Calculations on tetragonal LiI3O8 (P-4) with SevenNet-0 (machine-learned potential) yield a V/N of 16 A^3/atom.
With DFT (PBEsol), we obtain for a (11-20)-oriented surface of hexagonal ordered Hf0.5Zr0.5N (P-6m2) (9.5 Å film) a WF of 3.8 eV.
With DFT (PBE), we obtain for a neutral palladium vacancy (VPd) in tetragonal IrPdGe (P4/nmm) (24-atom cell) a maximum host-atom displacement of 0.224 angstrom.
With DFT-LDA, we obtain for an oxygen-on-nitrogen substitution (ON) (site 1 of 2) in hexagonal boron nitride (P-6m2) (1 in 18) (remark: doubtful) a total spin magnetic moment of the cell of 0.355 μB and a maximum site-projected spin moment of 0.046 μB.
With DFT (PBE), we obtain for a film, in (100) orientation, of Ga2Al2P3Cl3 (about 10 Å thick (on the ordered crystal's own axes)) an electron affinity (EA) of 4.2 eV.
Calculations on orthorhombic ordered Ge0.25Sn0.75O2 (Immm) with rigid-ion Morse (force field) yield a V/N of 11 A^3/atom.
With CHGNet 0.3.0 (machine-learned potential), we obtain for MnCdV2O7 (C2) (remark: not the ground state) a VRH shear modulus G of 18.00 GPa, an E_Hill of 49.91 GPa, a mixing enthalpy with respect to C2/m Mn2V2O7 and C2/m Cd2V2O7 of -2.643 meV per atom, a Poisson's ratio (Voigt–Reuss–Hill average) of 0.386, an aggregate compressional wave velocity VP of 4.874 km/s and a polycrystalline transverse sound velocity of 2.099 km/s.
Calculations on a (11-20)-oriented surface of trigonal ordered Mg0.5Cd0.25Zn0.25O (P3m1) (6.7 Å film) with DFT (PBE) yield a specific surface energy of 0.9 J m-2.
Calculations on ScAlO3 (R3c) with DFT (PBEsol) yield a hole conductivity effective mass (directional harmonic mean) of 1.088 m0, a VRH shear modulus G of 103.3 GPa, an E_Hill of 262.3 GPa, an elastic stiffness coefficient c11 of 383.4 GPa, an elastic stiffness coefficient c12 of 178.1 GPa and an elastic stiffness coefficient c13 of 99.48 GPa. When ScAlO3 (perovskite, Pnma) is measured, the shear modulus is 140 GPa (isotropic aggregate).
Calculations on the (100) surface of C54 TiGe2 (Fddd) (3.7 Å film) with DFT (PBE) yield an average DOS within approximately ±0.2 eV of the Fermi level of 0.677 states/eV per atom.
With DFT (PBE), we obtain for a (100)-oriented surface of MnP-type platinum monosilicide (8.5 Å film) a specific surface energy of 1.5 J m-2.
Calculations on a neutral indium vacancy (VIn) (site 1 of 3) in trigonal ordered In0.5Ga0.5As (P3m1) (48-atom cell) with DFT (PBEsol) (remark: doubtful: the moment doesn't fit the electron count, so bands are partly filled on this k-mesh) yield a calculated energy gap between occupied and unoccupied states of 0.000 eV.
With r2SCAN meta-GGA, we obtain for θ-Al2O3 (C2/m) (remark: doubtful: it includes the strain energy of another functional's geometry) an enthalpy of formation of -3.3 eV atom⁻¹. When Al2O3 (rhombohedral, R-3c) is measured, the formation enthalpy is -1675.7 kJ/mol (298 K).
Calculations on a silicon-on-phosphorus substitution (SiP) in hexagonal CaCuP (P63/mmc) (1 in 8) with r2SCAN meta-GGA yield an a of 4.009 angstrom, a lattice constant c of 8.014 angstrom, a mean distance between the dopant and its 3 nearest neighbours of 2.322 angstrom and a relative change in volume per atom of 1.196 %.
Calculations on a (11-20)-oriented surface of rhombohedral ordered Mg0.5Zn0.5O (R3m) (6.4 Å film) with r2SCAN meta-GGA yield a calculated direct gap Eg,dir of 2.416 eV. Experimentally, Mg0.5Zn0.5O (alloy, P63mc) has a band gap of 4.5 eV (film).
With rev-vdW-DF2, we obtain for a sheet of 1T-VS2 (P-3m1) (1 layer) an energy of cleavage of 0.5 J m-2.